First-principles data

compound & symmetry & case & theory & remark & result & lab value \\
\hline
monoclinic Ba$_2$Bi$_2$O$_5$ & P2$_1$/c & Bi 4f7/2 & HSE06 & - & binding energy below the valence band edge 155.45 eV & - \\
trigonal BaMg$_2$BiSb & P3m1 & temp. 600 K & r2SCAN+rVV10 & - & percentage ratio of third-order to harmonic forces under classical thermal sampling 29; four-phonon percentage of the total scattering rate of heat-carrying phonons 18; percentage of κ$_{lat}$ carried by phonon coherences 2 & - \\
Gd2Hf2O7 & C2/m & at 300 K & r²SCAN & - & median MFP of heat-carrying phonons 37 nm; median speed of heat-carrying phonons 2.5 km/s; median phonon lifetime (heat-carrying modes) 14 ps & - \\
orthorhombic PtS$_2$ & Pbca & - & r2SCAN+rVV10 & has imaginary modes; without LO-TO splitting & highest-frequency Γ mode without LO–TO splitting 459 cm^-1 & PtS2 (P-3m1): highest zone-centre phonon 343 cm⁻¹ (film, Raman) \\
NaCaMn2(HPO4)2(PO4) & C2/c & - & r2SCAN+U & - & Mn a-axis RMS displacement at 298 K 0.081 Å; RMS atomic displacement (Mn, b axis, 298 K) 0.081 Å; u$_{rms}$ of Mn along c at 298 K 0.086 Å; H a-axis RMS displacement at 298 K 0.131 Å; RMS atomic displacement (H, b axis, 298 K) 0.127 Å; u$_{rms}$ of H along c at 298 K 0.170 Å & - \\
trigonal BaCa$_2$Sb$_2$ & P$\bar{3}$m1 & - & r2SCAN and r2SCAN+rVV10 & - & total (electronic + ionic) dielectric constant 12.5 & - \\
monoclinic YSc$_5$N$_6$ & C2/m & - & r2SCAN + spin-orbit coupling & The undoped crystal's own electrons and holes change the coefficient by 10 μV/K or more up to 10¹⁹ per cm³ at 600 K and up to 10²⁰ at 900 K, and the second set's often at heavier doping and lower temperature too. Those values, of which some even have their sign reversed, hang on the gap, and on giving electrons and holes the same relaxation time. r2SCAN usually makes a gap too narrow. HSE06 gives these bands a gap of 0.94 eV & undoped thermopower S at 300 K with relaxation time inversely proportional to the DOS -352 μV K⁻¹; undoped thermopower S at 600 K with relaxation time inversely proportional to the DOS -216 μV K⁻¹; undoped thermopower S at 900 K with relaxation time inversely proportional to the DOS -165 μV K⁻¹ & - \\
tetragonal Pr$_3$Si$_6$N$_{11}$ & P4bm & - & r²SCAN & - & position of the strongest Raman peak 183 cm^-1; percentage of the total Raman spectral area in the strongest line 17; scattering efficiency of the most intense Raman band 84 ×10⁻⁹ per cm per sr; total Raman efficiency S$_{tot}$ 490 ×10⁻⁹ per cm per sr; average electronic dielectric constant 5.11 & - \\
PdPtF5 & C2/c & - & r²SCAN & has imaginary modes & maximum imaginary frequency in the phonon spectrum (given as negative) -255 cm^-1 & - \\
tetragonal K$_5$Ti$_3$F$_{14}$ & P4/mnc & - & r2SCAN+U & without LO-TO splitting & highest-frequency Γ mode without LO–TO splitting 590 cm^-1 & - \\
tetragonal HfZr$_3$O$_8$ & I$\bar{4}$2m & Hf 4f7/2 & HSE06 & - & binding energy below the valence band edge 13.48 eV & - \\
monoclinic Sr$_2$PtInO$_6$ & P2$_1$/c & - & r²SCAN & - & E$_f$ -1.96 eV per atom & - \\
tetragonal Sr(NH$_2$)$_2$ & I4$_1$/amd & - & r²SCAN & - & E$_f$ -0.64 eV per atom & formation enthalpy -83.2 kcal/mol, or -0.515 eV/atom (298 K) \\
orthorhombic CsBr$_3$ & Pnma & positive charge carriers (holes) & HSE06 + spin-orbit coupling & - & Seebeck coefficient at 900 K and a carrier concentration of 1e+18 cm⁻³ 770 μV K⁻¹; Seebeck coefficient at 900 K and a carrier concentration of 1e+19 cm⁻³ 572 μV K⁻¹; Seebeck coefficient at 900 K and a carrier concentration of 1e+20 cm⁻³ 373 μV K⁻¹; Seebeck coefficient at 900 K and a carrier concentration of 1e+21 cm⁻³ 170 μV K⁻¹ & - \\
trigonal Rb$_2$ZrF$_6$ & P$\bar{3}$m1 & conduction electrons & HSE06 + spin-orbit coupling & The electrons are so heavy that they may hop rather than move in bands, which the calculation assumes & Seebeck coefficient at 900 K and a carrier concentration of 1e+18 cm⁻³ -851 μV K⁻¹; Seebeck coefficient at 900 K and a carrier concentration of 1e+19 cm⁻³ -652 μV K⁻¹; Seebeck coefficient at 900 K and a carrier concentration of 1e+20 cm⁻³ -454 μV K⁻¹; Seebeck coefficient at 900 K and a carrier concentration of 1e+21 cm⁻³ -256 μV K⁻¹ & - \\
orthorhombic Tb$_3$NS$_3$ & Pnma & temp. 300 K & r²SCAN & - & phonon thermal conductivity along the a axis 2.0 W/m-K; κ$_{lat}$ (b axis) 4.5 W/m-K; c-axis lattice thermal conductivity 1.3 W/m-K & - \\
monoclinic Au$_2$SeS & Cm & - & r2SCAN+rVV10 & - & computed direct gap E$_g$^dir 1.12 eV; computed band gap in the presence of spin-orbit coupling 0.21 eV & - \\
Heusler Co$_2$MnSn & - & - & PBEsol & - & net majority-spin polarisation of the electric current 75 % & - \\
triclinic MgHgSe$_2$ & P1 & - & r2SCAN+rVV10 & - & average phonon frequency of the Mg atoms 233 cm^-1; average phonon frequency of the Hg atoms 61 cm^-1; average phonon frequency of the Se atoms 136 cm^-1 & - \\
Ga4B6O15 & R3 & - & r²SCAN & signs depend on the cell's orientation & ionic part of the EO coefficient r$_{33}$ -0.31 pm/V; ionic part of the EO coefficient r$_{13}$ 0.19 pm/V; ionic part of the EO coefficient r$_{51}$ 0.21 pm/V; ionic part of the EO coefficient r$_{22}$ -0.26 pm/V; ionic part of the EO coefficient r$_{11}$ -0.02 pm/V; ionic part of the EO coefficient r$_{41}$ 0.01 pm/V & - \\
monoclinic CaHfGeO$_5$ & C2/c & - & HSE06 & - & clamped-ion dielectric permittivity ε(∞) 3.35; optical refractive index 1.83; birefringence Δn 0.051; normal-incidence reflectivity from ε$_∞$ 0.086; α$_{el}$ 11.1 Å³ per formula unit & - \\
triclinic Li$_4$As$_2$O$_7$ & P$\bar{1}$ & positive charge carriers (holes) & r2SCAN + spin-orbit coupling & The holes are so heavy that they may hop rather than move in bands, which the calculation assumes & Seebeck coefficient at 300 K and a carrier concentration of 1e+18 cm⁻³ 719 μV K⁻¹; Seebeck coefficient at 300 K and a carrier concentration of 1e+19 cm⁻³ 521 μV K⁻¹; Seebeck coefficient at 300 K and a carrier concentration of 1e+20 cm⁻³ 324 μV K⁻¹; Seebeck coefficient at 300 K and a carrier concentration of 1e+21 cm⁻³ 135 μV K⁻¹ & - \\
NaHg2O2I & P6222 & - & r²SCAN & - & u$_{rms}$ of Na along c at 298 K 0.143 Å; √⟨u_⊥c²⟩ of Na at 298 K 0.165 Å; u$_{rms}$ of Hg along c at 298 K 0.149 Å; √⟨u_⊥c²⟩ of Hg at 298 K 0.116 Å; u$_{rms}$ of O along c at 298 K 0.162 Å; √⟨u_⊥c²⟩ of O at 298 K 0.118 Å & - \\
monoclinic BaVO$_2$(AsO$_4$) & P2$_1$/c & positive charge carriers (holes) & HSE06 + spin-orbit coupling & - & Seebeck coefficient at 600 K and a carrier concentration of 1e+18 cm⁻³ 745 μV K⁻¹; Seebeck coefficient at 600 K and a carrier concentration of 1e+19 cm⁻³ 546 μV K⁻¹; Seebeck coefficient at 600 K and a carrier concentration of 1e+20 cm⁻³ 348 μV K⁻¹; Seebeck coefficient at 600 K and a carrier concentration of 1e+21 cm⁻³ 148 μV K⁻¹ & - \\